{"compound": "bismuth oxyselenide", "space_group": "I4/mmm, no. 139", "system": "+1.5% biaxial strain in the (110) plane", "method": "DFT-PBEsol", "lattice parameter along the a axis [Å]": 3.887, "lattice constant c [Å]": 12.33, "D_calc [g cm⁻³]": 9.430, "mean nearest-neighbour (NN) spacing [Å]": 2.511, "shortest O–neighbor distance in the first coordination shell [Å]": 2.323, "longest center-to-vertex distance in the O coordination polyhedron [Å]": 2.323, "measured": "unstrained Bi2O2Se (I4/mmm): a = 3.886, c = 12.207 Å (high-resolution X-ray diffraction)"}